First-principles data

## Mg3Ag2Zn (Cmmm)
DFT (PBEsol) results
room-temperature resistivity: 6.0 μΩ cm

## Ag2In2Zr2Te3Se3 (No. 6)
PET-MAD-S 1.6 (machine-learned potential) results
K0: 31 GPa

## Zr2CuHg (No. 123)
PET-OMat-S (machine-learned potential) results
K0: 105 GPa

## La2RhC (No. 71)
DFT (PBEsol) results
ν (Hill average): 0.316
longitudinal wave velocity of the polycrystalline aggregate: 3.456 km/s
transverse sound velocity vt of the polycrystalline aggregate: 1.794 km/s
elastic Debye temperature θD: 203.5 K

## C15 NbCr2 (Fd-3m), +2.4% uniaxial strain along [110]
hybrid DFT (HSE06) results
remark: doubtful: this method may have relaxed the cell to another structure than the given one
atomic volume: 13.4 Å^3/atom
expt.: unstrained NbCr2 (Fd-3m): volume 14.13 Å³/atom (diffraction)

## MgPdAgIn (F-43m)
SCAN results
D(E) averaged from about 0.2 eV below to about 0.2 eV above EF: 0.280 states/eV per atom
average electron speed at the Fermi level: 12.46 10⁵ m/s

## MgHfZn6 (No. 123)
DFT (r2SCAN) results
D(E) averaged from about 0.2 eV below to about 0.2 eV above EF: 0.471 states/eV per atom

## ScTe (No. 194), (0001) plane strained biaxially by -0.8%
DFT (PBEsol) results
remark: without LO-TO splitting
maximum zone-center phonon frequency (no LO-TO splitting): 234 1/cm